- In3GaSe2S2 (R3m), +1% biaxial strain in the (0001) plane: PBE+D3(BJ) V/N 26.7 Å³ per atom
- Rb2PtF6 (P-3m1): r²SCAN V/N 16.2 Å³ per atom
- CsCl-type RuAl: LDA V/N 12.9 Å³ per atom [measured: volume 13.39 Å³/atom (diffraction)]
- Cd3SeTe2 (P3m1), +2% uniaxial strain along [0001]: r²SCAN V/N 33.4 Å³ per atom